DFT results

When intermetallic Ca2Rh in Pnma is calculated with HSE06 hybrid DFT, the volume is 25.5 Å³/atom. When the scandium palladium arsenide ScPd5As in P4/mmm is calculated with r2SCAN meta-GGA, the volume is 16.0 Å³/atom. We ran r2SCAN meta-GGA on the platinum telluride PtTe2 in P-3m1 and found that its volume is 25.9 Å³/atom. Experimentally, it has a volume of 24.43 Å³/atom (diffraction). When intermetallic CsNaMgPb in Ama2 (+1.5% uniaxial strain along [001]) is calculated with r2SCAN meta-GGA, the volume is 42.2 Å³/atom. We ran DFT (PBEsol) on Ge5SSe3Te in R3m (at 2 GPa) and found that its volume is 21.4 Å³/atom. We ran r2SCAN+SOC on the strontium copper zinc germanide SrCuZnGe2 in I-4m2 and found that its volume is 19.2 Å³/atom. When intermetallic ZrScNi7 in Cm is calculated with r2SCAN meta-GGA, the volume is 12.6 Å³/atom. When Ag2AsOF5 in Imm2 is calculated with SOGGA, the volume is 17.0 Å³/atom. We ran DFT (PBEsol) on the strontium mercury arsenide Sr2Hg2As3 in C2/m and found that its volume is 25.8 Å³/atom. We ran r2SCAN+D3(BJ) on the potassium silver gold selenide K2AgAuSe2 in C2/m and found that its volume is 28.1 Å³/atom. We ran r2SCAN meta-GGA on the lead niobium zirconium oxide Pb3Nb2ZrO9 in P-3m1 and found that its volume is 13.7 Å³/atom. When Y4AuAsSe2 in P-1 is calculated with PET-OMAD-S (machine-learned potential), the volume is 23.7 Å³/atom. We ran HSE06 hybrid DFT on intermetallic Ti5WMn4 in P4/mmm (at 4 GPa) and found that its volume is 13.3 Å³/atom. When Cd2SnPbPAs3 in P1 is calculated with DFT (PBEsol), the volume is 28.0 Å³/atom. We ran r2SCAN meta-GGA on SiSn in P-3m1 and found that its volume is 27.1 Å³/atom. When the lead tin telluride PbSnTe2 in P4/mmm is calculated with DFT-LDA, the volume is 31.7 Å³/atom. When ZrSe2O6 in P-3m1 (+3% biaxial strain in the (0001) plane) is calculated with HSE06+D3 (remark: doubtful: it relaxed to a cell whose proportions differ from the given one's by over 8%), the volume is 17.2 Å³/atom. We ran DFT (PBEsol) on h-WO3 in P6/mmm and found that its volume is 15.1 Å³/atom. When WO3 (P6/mmm) is measured, the volume is 14.99 Å³/atom (diffraction). When C15 NbCo2 (-1.2% uniaxial strain along [111]) is calculated with r2SCAN-L, the volume is 12.4 Å³/atom. As measured, unstrained NbCo2 (Fd-3m) has a volume of 12.95 Å³/atom (diffraction). We ran r2SCAN meta-GGA on intermetallic Ag6AlSn3 in Cm and found that its volume is 20.3 Å³/atom. When the strontium zinc bismuth fluoride SrZnBiF in P4/nmm (+1.5% biaxial strain in the (001) plane) is calculated with SevenNet-l3i5 (machine-learned potential), the volume is 24.7 Å³/atom. When the gallium vanadium oxide Ga3VO7 in R3m is calculated with DFT (PBEsol), the volume is 12.0 Å³/atom. We ran WC on alpha-Pt2Si and found that its volume is 15.4 Å³/atom. Experimentally, it has a volume of 15.49 Å³/atom (diffraction). We ran r2SCAN meta-GGA on HfZrGe2O8 in Cm and found that its volume is 12.9 Å³/atom. We ran MEAM (force field) on intermetallic Mn3CoNi4 in P4/mmm and found that its volume is 11.5 Å³/atom. We ran HSE06 hybrid DFT on the yttrium scandium oxide Y3ScO6 in R3 (+1.6% uniaxial strain along [0001]) and found that its volume is 13.8 Å³/atom. We ran SevenNet-l3i5 (machine-learned potential) on ScAl6BAs8 in P3m1 and found that its volume is 23.0 Å³/atom. We ran r2SCAN meta-GGA on the rubidium potassium copper phosphide RbK2Cu3P2 in R-3m (+1.5% uniaxial strain along [11-20]) and found that its volume is 23.8 Å³/atom. We ran r2SCAN meta-GGA on Na4ZnSb2 in R-3m and found that its volume is 32.1 Å³/atom. When CoGeO3 in R32 is calculated with r2SCAN+rVV10, the volume is 9.7 Å³/atom. In the lab, CoGeO3 (C2/c) shows a volume of 11.11 Å³/atom (diffraction). We ran PET-MAD-S 1.6 (machine-learned potential) on the copper magnesium chloride Cu2MgCl4 in Aem2 (at 1.5 GPa) and found that its volume is 21.0 Å³/atom. We ran OFR2 on intermetallic Pt6GaSn in Fm-3m (at 12 GPa) and found that its volume is 14.8 Å³/atom.